Crystal & Space group & Case & Method & Remark & Result & expt. \\
\hline
Mg$_{4}$HfGeO$_{8}$ & C2/m & - & SevenNet-l3i5 (machine-learned potential) & - & lowest optical phonon at the zone centre (negative if imaginary) 94.12 cm⁻¹ & - \\
ε-Fe$_{3}$N & - & - & SevenNet-0 (machine-learned potential) & - & volume 10.1 Å³ per atom & volume 10.58 Å³/atom (diffraction) \\
MgNiSn2O6 & R3 & - & SevenNet-l3i5 (machine-learned potential) & without LO-TO splitting & top optical phonon 591 cm⁻¹ & - \\
PdNi$_{2}$ & P$\bar{3}$m1 & biaxial ε$_{∥}$ = -0.75%, (0001) plane & PET-OMat-S (machine-learned potential) & - & energy relative to the unstrained cell 1.631 meV/atom; mean in-plane stress, positive in tension -2.836 GPa & - \\
TaMoS2Se2 & - & sheet, +2% uniaxial strain along a shortest lattice vector & r²SCAN & doubtful & work function 5.99 eV & - \\
CrSeO$_{6}$ & P4/mmm & - & CHGNet 0.3.0 (machine-learned potential) & - & shear modulus (Hill average) 65.61 GPa; Young's modulus (Hill average) 162.5 GPa; elastic constant C11 297.4 GPa; elastic constant C12 24.84 GPa; elastic constant C13 -2.90 GPa; elastic constant C33 298.6 GPa & - \\
SrOsF$_{6}$ & R$\bar{3}$ & - & HSE & - & largest spin moment on one atom 1.241 μB & - \\
Sc$_{6}$AlGaO$_{2}$ & Fmmm & ε = -1.5% along [010], all other strain components zero & MACE-MPA-0 (machine-learned potential) & - & energy relative to the unstrained cell 2.101 meV/atom; uniaxial stress, positive in tension -2.665 GPa & - \\
Ti$_{3}$TaCo$_{4}$Cu$_{4}$ & Pmm2 & - & GGA-PBEsol & - & density of states within about 0.4 eV of the Fermi level 0.972 states/eV per atom & - \\
WAl$_{2}$ & I4/mmm & - & r²SCAN & - & density of states within about 0.2 eV of the Fermi level 0.740 states/eV per atom; mean Fermi velocity 3.951 10⁵ m/s & - \\
NiPd$_{2}$CuSn$_{4}$ & C2/m & uniaxial strain ∥ [001]: +1.2% & GGA-PBEsol & - & calculated band gap 0.00 eV & - \\
RuNi2Cu2 & Imm2 & - & GGA-PBEsol & - & density of states within about 0.2 eV of the Fermi level 1.150 states/eV per atom & - \\